Benchmark for CsPbBr3 (Pnma)

Density: calculated: LDA 5.615 g/cm³; HSE06+D3 5.32 g/cm³ | lab: 4.87 g/cm³ (orthorhombic, 300 K); 4.86 g/cm³ (orthorhombic)
Volume: calculated: LDA 34.29 Å³/atom; MACE-MPA-0 (machine-learned potential) 40.82 Å³/atom; PW91 39.5 Å³/atom; HSE06+D3 36.17 Å³/atom; PET-OMAD-S+D3(BJ) (machine-learned potential) 34.27 Å³/atom | lab: 39.83 Å³/atom (diffraction)